{"compound": "Pd3Se8", "space_group": "R-3", "method": "r2SCAN, for the best-conducting or the mean polarisation", "remark": "above a zero of ε1 at 1.16 eV that is too damped to count", "Epl of the lowest plasmon mode (best-conducting or average polarization) [eV]": 20.63}
{"compound": "HfIrGe", "space_group": "Pnma", "method": "r2SCAN meta-GGA", "volume per atom [Å3/atom]": 16.4}
{"compound": "BiSb3O6", "space_group": "R-3m", "method": "r2SCAN+rVV10", "net spin moment [μ_B/atom]": 0.00}
{"compound": "LaMgRhIn4", "space_group": "P4/mmm", "method": "DFT (PBE)", "net spin moment [μ_B/atom]": 0.00}
{"compound": "Mo5Si6", "space_group": "I4/mmm", "method": "r2SCAN, from the optical spectrum", "ħω_p (Drude) [eV]": 5.61}
{"compound": "Na3GaF6", "space_group": "C2/m", "method": "r2SCAN+U", "volume per atom [Å3/atom]": 12.4}
{"compound": "MgSc2O4", "space_group": "Fd-3m", "method": "r2SCAN meta-GGA", "volume per atom [Å3/atom]": 11.9}
{"compound": "Cu6W5S10Br6", "space_group": "Cm", "method": "r2SCAN+rVV10 with independent particles and HSE06's gap, where absorption reaches 1 per μm", "remark": "by direct transitions alone, 0.48 eV above the indirect gap", "photon energy at which the absorption coefficient reaches 1 μm⁻¹ [eV]": 2.67}
{"compound": "Sn(SCN)2", "space_group": "P-1", "method": "HSE06 hybrid DFT", "theoretical VBM–CBM gap [eV]": 3.16, "experimental value": "optical gap = 3.37 eV (powder, diffuse reflectance)"}
{"compound": "BiI2Cl", "space_group": "C2/m", "method": "r2SCAN+D4, averaged at 300 K", "average hole effective mass [m₀]": 1.65}
{"compound": "Sn2SICl", "space_group": "Pnma", "method": "r2SCAN meta-GGA", "formation energy [eV per atom]": -0.68}
{"compound": "Ti2Mo3H2", "space_group": "I4/mmm", "method": "r2SCAN meta-GGA", "net spin moment [μ_B/atom]": 0.00}
{"compound": "CsHgSiTe3", "space_group": "P-1", "method": "r2SCAN+rVV10", "net spin moment [μ_B/atom]": 0.00}
{"compound": "Rb2CuVS4", "space_group": "Fddd", "method": "an independent-particle absorption spectrum (r2SCAN+rVV10, shifted to HSE06's gap)", "IPA optical dielectric constant": 5.29, "long-wavelength birefringence in the independent-particle approximation": 0.249, "independent-particle refractive index in the long-wavelength limit": 2.30, "polarization-dependent absorption edge shift [eV]": 0.09, "theoretical optical absorption edge minus bandgap [eV]": 0.33}
{"compound": "LaNi2H4", "space_group": "P6/mmm", "method": "r2SCAN meta-GGA", "formation energy [eV per atom]": -0.28}
{"compound": "YSbBr6", "space_group": "P312", "method": "r2SCAN+rVV10", "net spin moment [μ_B/atom]": 0.00}
{"compound": "Ac2Hf3O9", "space_group": "P-3c1", "method": "r2SCAN meta-GGA", "εs": 33.6}
{"compound": "ScSbO3", "space_group": "Pnma", "method": "r2SCAN, of the electrons alone, at long wavelengths", "optical index n": 2.391, "refractive index anisotropy (Δn)": 0.104}
{"compound": "Ba4MgRh6Sb6", "space_group": "Im-3m", "method": "a learned potential, at 300 K with vibrations, on a structure that the potential relaxed and DFT didn't", "MLIP atomic volume at 300 K with phonon contributions [Å3/atom]": 24.01}
{"compound": "Si3P5", "space_group": "Pm-3m", "method": "DFT (PBEsol)", "formation energy [eV per atom]": -0.06}
{"compound": "In2SiF6", "space_group": "P-3m1", "method": "DD-r2SCANH with spin-orbit coupling", "DD-r²SCANH Eg(min. direct) − Eg(fundamental) [eV]": 0.21}
{"compound": "Na2MgCdP2", "space_group": "Ibam", "method": "r2SCAN+rVV10", "density [g/cm³]": 3.18, "decomposition energy ΔEd (compound minus competing phases) [meV atom⁻¹]": 15, "atomization energy per atom [eV per atom]": 2.67}
{"compound": "Pt3Ga", "space_group": "P4/mbm", "method": "r2SCAN meta-GGA", "logarithmic moment ω_log of the Eliashberg spectral function at the r2SCAN level [meV]": 10.2, "London magnetic penetration depth of the defect-free crystal from r2SCAN [nm]": 64, "r2SCAN superconducting coherence length in the clean limit [nm]": 3063, "r2SCAN-calculated λ × mean-squared phonon energy [meV²]": 56, "μ₀H_c(0 K) [mT]": 1}
{"compound": "Au2S", "space_group": "Pbcm", "system": "temperature: 300, carriers: holes, doping: 19", "method": "r2SCAN's bands with HSE06's correction to the gap (with spin-orbit coupling)", "theoretical band gap in the presence of spin-orbit coupling [eV]": 1.96}
{"compound": "BeAs", "space_group": "I41/amd", "method": "r2SCAN meta-GGA", "net spin moment [μ_B/atom]": 0.00}
{"compound": "Zn2B2O5", "space_group": "P-1", "method": "r2SCAN meta-GGA", "theoretical VBM–CBM gap [eV]": 4.40}
{"compound": "LuBi2O4Cl", "space_group": "P4/mmm", "method": "HSE06 hybrid DFT", "theoretical Eg^dir [eV]": 2.84, "density [g/cm³]": 8.74}
{"compound": "GeSiS4", "space_group": "I-4", "method": "DFT-LDA", "absorption length at 30.4 nm (TDDFT) [nm]": 198.0, "absorption length at 58.4 nm (TDDFT) [nm]": 21.7, "reflectance at a wavelength of 30.4 nm from time-dependent density functional theory [%]": 0.21, "reflectance at a wavelength of 58.4 nm from time-dependent density functional theory [%]": 8.9, "absorption length ratio L_abs(30.4 nm)/L_abs(58.4 nm)": 9.1}
{"compound": "PdGe", "space_group": "Pm-3m", "method": "r2SCAN, from the optical spectrum", "ħω_p (Drude) [eV]": 7.93}
{"compound": "GeAs4S4", "space_group": "I41/a", "method": "r2SCAN+rVV10", "εs": 9.6}
{"compound": "NaLiBr2", "space_group": "Pmc21", "method": "r2SCAN meta-GGA", "remark": "without LO-TO splitting", "ω_max(Γ) [cm⁻¹]": 331}
{"compound": "pyrite-type MgSe2", "method": "HSE06 hybrid DFT", "theoretical Eg^dir [eV]": 2.84}